DFT results

When Ga4GeSb2Te (No. 121) is calculated with HSE06, the calculated band gap is 0.78 eV.
We ran r²SCAN on ZrWNb2N4 (No. 156) and found that its ΔEf is -1.12 eV/atom.
When VRuCoSi3 (R3m) (-1% biaxial strain in the (0001) plane) is calculated with PBEsol, the calculated band gap is 0.00 eV.
When Ge2P2Te5 (No. 164) is calculated with r2SCAN+rVV10, the ρ is 5.958 g/cm^3, the average nearest-neighbor distance is 2.839 Å, the length of lattice vector a is 4.035 Å, the c lattice constant is 16.70 Å and the ⟨d⟩ from the P site to its 6 NNs is 2.833 Å.
When Mg2GeSe4 (Fd-3m) is calculated with r²SCAN, the ρ is 4.498 g/cm^3, the average nearest-neighbor distance is 2.490 Å, the length of lattice vector a is 10.89 Å and the first-shell ⟨d⟩ at the Se site is 2.409 Å.
We ran vdW-DF3-opt1 on Rb2SrSnPbSe4 (No. 8) and found that its calculated band gap is 0.88 eV.
We ran HSE12s on Hf3N4 (No. 12) (under biaxial strain of -2.25% in the (001) plane) and found that its calculated band gap is 1.81 eV. Measurements on unstrained Hf3N4 (cubic Th3P4 type, I-43d) find a band gap of 1.8 eV (nearly direct; spectroscopy combined with theory, soft X-ray spectroscopy).
When KYSSe (No. 160) is calculated with r²SCAN, the effective mass of electrons is 0.56 m_e.
When Al3AsSb2 (I-4m2) (-3% uniaxial strain along [001]) is calculated with PET-OMat-S+D3(BJ) (machine-learned potential), the strain energy Es is 4.337 meV atom⁻¹ and the axial stress under uniaxial loading (tensile positive) is -1.604 GPa.
We ran HSE06 on Ta6C3N (No. 146) and found that its calculated band gap is 0.00 eV.
When ordered Zn0.25Mg0.75Se0.25Te0.75 (No. 25) is calculated with r2SCAN+rVV10, the ΔEf is -0.96 eV/atom.
We ran HSE06 on RbTl2NbSe4 (No. 121) (P = 3 GPa) and found that its relative volume change is -12.33 %.
When Ti3Sn (No. 221) (under biaxial strain of -1.6% in the (001) plane) is calculated with PET-OMat-S (machine-learned potential), the volume is 17.9 Å^3/atom.
When ordered Mg0.5Cd0.25Zn0.25Te (No. 115) (P = 1.5 GPa) is calculated with HSE06, the calculated smallest valence-to-conduction band gap at the same k-point is 2.522 eV.
We ran HSE06 on LaRu2B2 (No. 70) and found that its calculated band gap is 0.00 eV.
We ran r2SCAN+D4 on CdZn4SeTe4 (R3m) (+1.2% biaxial strain in the (10-10) plane) and found that its volume is 28.7 Å^3/atom.
When CaGa2Se4 (No. 111) is calculated with PBEsol (remark: doubtful), the hole effective mass (harmonic mean over directions) is 1.119 m_e.
We ran r²SCAN on HgBe3S2Se2 (No. 25) (under biaxial strain of -0.8% in the (001) plane) and found that its distance from Se to its farthest first-shell neighbor is 2.241 Å and its relative change in the (001) interplanar spacing is 0.706 %.
When Ni2Ge (No. 194) ((0001) plane strained biaxially by +2%, remaining dimensions unchanged) is calculated with PET-OMat-S (machine-learned potential) (remark: without LO-TO splitting), the maximum zone-center phonon frequency (no LO-TO splitting) is 260 cm⁻¹.
When Cs2SeI4 (No. 139) is calculated with PBEsol, the bulk modulus is 8 GPa.
We ran SevenNet-l3i5 (machine-learned potential) on Hf4CF3 (No. 221) and found that its Voigt–Reuss–Hill shear modulus is 29.93 GPa, its Young's modulus (Voigt–Reuss–Hill average) is 84.85 GPa, its elastic tensor component C11 is 245.6 GPa, its elastic tensor component C12 is 133.9 GPa, its elastic tensor component C44 is 19.20 GPa and its Voigt-Reuss-Hill Poisson ratio ν_VRH is 0.417.
We ran vdW-DF2 on Mg3PI3 (No. 6) (remark: without LO-TO splitting) and found that its maximum zone-center phonon frequency (no LO-TO splitting) is 383 cm⁻¹.
We ran HSE06 on WAs2 (No. 12) (under biaxial strain of +1% in the (001) plane) and found that its calculated band gap is 0.00 eV.
When BaP3 (No. 12) is calculated with sX-LDA, the calculated band gap is 0.80 eV.
We ran BLYP on In (I4/mmm) (remark: doubtful) and found that its volume is 31.8 Å^3/atom. Experimentally, In (I4/mmm) has a volume of 26.14 Å³/atom (diffraction).
We ran mTASK on Cd4SSe2Te (R3m) and found that its mean density of states in a window of roughly ±0.2 eV centred on EF is 0.100 states/eV per atom.
We ran rev-vdW-DF2 on ordered Ga0.5Al0.5P0.75As0.25 (No. 42) and found that its volume is 21.5 Å^3/atom.
When K2InTlI6 (No. 146) is calculated with r²SCAN, the effective mass of electrons is 0.57 m_e.
We ran HSE06 on In4B2As3Sb3 (No. 156) and found that its calculated band gap is 0.00 eV.
When FeRuRh10 (No. 12) is calculated with AM05 (remark: not the ground state; doubtful: it includes the strain energy of another functional's geometry), the ΔEf is 0.01 eV/atom.
When Cd2HgZn3O6 (No. 156) is calculated with MACE-MPA-0 (machine-learned potential), the lowest zone-center optical phonon frequency (negative if imaginary) is 15.69 cm⁻¹.
We ran r²SCAN on Hf2GeN (No. 194) ((0001) plane strained biaxially by +2.4%, remaining dimensions unchanged) and found that its average nearest-neighbor distance is 2.422 Å, its distance from hafnium to the closest atom in its first coordination shell is 2.284 Å and its distance from Hf to its farthest first-shell neighbor is 2.284 Å.